Calculated properties

A substitutional W impurity at the Sc site (site 2 of 2) in Sc6As5Te [C2/m] (1 out of 18) was studied in GGA-PBEsol, where its D(E) averaged from about 0.4 eV below to about 0.4 eV above EF equals 0.294 states/eV per atom.

Within HSE, Rb2LaNb2O7Cl [P4/mmm] is found to have a theoretical largest spacing between adjacent energy levels near the Fermi level of 2.930 eV and a theoretical gap between the highest occupied and lowest unoccupied levels of 2.930 eV.

Within r²SCAN, the (001) Sc2Zr2N3 surface [C2/m] (5.4 Å thick layer) is found to have a workfunction of 3.42 eV.

Within HSE, the (110) surface of Sr2MgBi2 [Cmc21] (9.4 Å film) is found to have a theoretical Eg^dir of 0.883 eV.

A substitutional Ni impurity at the Al site in chalcopyrite CuAlTe2 (25% Ni doping) was studied in r²SCAN, where its a-axis lattice constant equals 5.956 Å, its unit-cell edge length c equals 11.96 Å, its mean dopant–neighbour distance over the 4 closest atoms equals 2.497 Å and its ΔV_atom/V_atom equals -3.220 %.

Within AM05, a substitutional Cr impurity at the Sc site in 2H-ScCuO2 (25% Cr doping) (remark: doubtful: the cell isn't fully relaxed) is found to have a net spin magnetisation per cell of 0.424 Bohr magnetons and a largest local spin magnetic moment μ_spin of 0.322 Bohr magnetons.

A15 Mo3Ir was studied in mBEEF, where its D(E) averaged from about 0.4 eV below to about 0.4 eV above EF equals 1.079 states/eV per atom.

Within HSE12s, CaMg2ZnN [P4/mmm] is found to have a V/N of 18.1 Å3/atom.

Within r²SCAN, Ru4Zn2GaGe [P4/mmm] is found to have an a-axis lattice constant of 4.229 Å and a unit-cell edge length c of 5.985 Å.

ordered Mg0.25Cd0.75Te0.125S0.125Se0.75 [P1] was studied in MACE-MPA-0 (machine-learned potential), where its incompressibility equals 40 GPa.

A substitutional Ce impurity at the La site in orthorhombic LaYO3 [Pnma] (1 out of 8) was studied in PBEsol+SOC, where its net spin magnetisation per cell equals 0.933 Bohr magnetons, its largest local spin magnetic moment μ_spin equals 0.902 Bohr magnetons and its maximum absolute m_orb over all atomic sites equals 0.623 Bohr magnetons.

A substitutional H impurity at the O site (site 1 of 3) in thortveitite-type Ca2As2O7 (1 out of 21) was studied in HSE (remark: doubtful: the cell's symmetry or starting geometry may have kept it from a lower structure), where its mean dopant–neighbour distance over the 2 closest atoms equals 1.750 Å.

Within r2SCAN+D3(BJ), a freestanding sheet of Sb3AsS6 [P21/m] (2 ML) is found to have a CBM depth below vacuum of 4.72 eV.

W4Re3MoSn4 [Amm2] was studied in SevenNet-l3i5 (machine-learned potential), where its polycrystalline transverse sound velocity equals 1.660 km/s and its Debye temperature derived from elastic moduli equals 208.7 K.

Within HSE, a slab model of the (100) surface of ordered Cd0.6Zn0.4S (≈8-Å-thick layer, film plane {110} in the underlying cubic frame, outermost S exchanged for O) is found to have a theoretical bandgap energy of 2.03 eV.

CsKPdH4 [I-4m2] was studied in AM05 (remark: doubtful: it includes the strain energy of another functional's geometry), where its enthalpy of formation equals -0.36 eV per atom.

A substitutional Cl impurity at the O site in TiO2 [P3121] (1 out of 18) was studied in HSEsol, where its theoretical largest spacing between adjacent energy levels near the Fermi level equals 4.148 eV, its theoretical gap between the highest occupied and lowest unoccupied levels equals 0.412 eV, its net spin magnetisation per cell equals 1 Bohr magnetons and its largest local spin magnetic moment μ_spin equals 0.574 Bohr magnetons. As measured, undoped TiO2 (anatase, I41/amd) has a band gap of 3.2 eV.

A freestanding sheet of Ca2CdI6 [C2/m] (3 ML) was studied in DFT-LDA, where its CBM depth below vacuum equals 4.33 eV.

Ni2AlSi2Ge [P21] was studied in GGA-PBEsol, where its V/N equals 13.3 Å3/atom.

Within rMS-RPBEl, Ti5Zn2Ga5 [C2/m] is found to have a D(E) averaged from about 0.4 eV below to about 0.4 eV above EF of 0.568 states/eV per atom.

Within LDA+U, the (11-20) surface of SrNiF6 [R-3m] (10.7 Å film) (remark: doubtful: it includes the strain energy of another functional's geometry) is found to have a surface formation energy of 0.35 J/m2.

Cu3AuIn5Sn3 [Cm] was studied in r²SCAN, where its enthalpy of formation equals -0.08 eV per atom.

A substitutional Zr impurity at the Fe site in R-phase BiFeO3 (1 out of 8) was studied in r2SCAN+rVV10, where its net spin magnetisation per cell equals 4 Bohr magnetons and its largest local spin magnetic moment μ_spin equals 3.879 Bohr magnetons.

S substituting for P (site 2 of 4) in Ga4NP2As [Cm] (1 in 12) was studied in r²SCAN, where its substitution energy equals 0.34 eV.